With DFT-PBEsol, we obtain for Se substituting for As in CoAsTe (P213) (1 in 16) a substitutional energy of 0.02 eV.

With DFT-HSE06, we obtain for a (11$\bar{2}$0)-oriented surface of ScAuSi (P$\bar{6}$m2, hexagonal) (t$_{film}$ = 6.3 Å) an electronic DOS in a window of about ±0.2 eV centered on the Fermi energy of 0.320 states/eV per atom.

Calculations on chalcostibite copper antimony disulphide (Pnma, orthorhombic) with DFT-r2SCAN yield a cell parameter a of 6.082 Å, a cell parameter along the b axis of 3.793 Å and a lattice parameter c of 14.56 Å. In the lab, CuSbS2 (Pnma) shows a = 6.018, b = 3.796, c = 14.495 Å (diffraction, on the paper's own axes).

Calculations on SnSiCo$_6$Ge$_4$ (P6/mmm, hexagonal) with DFT-r2SCAN (remark: doubtful: the cell and its end members may not have kept one structure) yield a formation energy referenced to the P6/mmm phases of SnCo$_3$Ge$_2$ and SiCo$_3$Ge$_2$ of 23.43 meV/atom.

Calculations on P on the O site (PO) (2-fold site) in PdHgRh$_2$O$_6$ (Cmmm, orthorhombic) (1 in every 18 substituted) with DFT-PBEsol yield an electronic DOS in a window of about ±0.4 eV centered on the Fermi energy of 0.624 states/eV per atom.

With DFT-r2SCAN, we obtain for a neutral Sr vacancy in Ba6Sr2Pd (Fm-3m) (36-atom cell, from the pure elements) (remark: doubtful: the cells may be in different spin or electronic states, so their differences needn't come from the stated change) an energy of formation of 0.22 eV.

With DFT-r2SCAN, we obtain for a neutral In antisite on the P site (InP) (4-fold site) in In$_2$BNP$_2$ (P3m1, trigonal) (supercell size: 24 atoms) an electronic DOS in a window of about ±0.4 eV centered on the Fermi energy of 0.152 states/eV per atom.

With SOGGA, we obtain for a sheet of CrGaSe3 (Cmc21) (2 layers) an IP of 5.48 eV.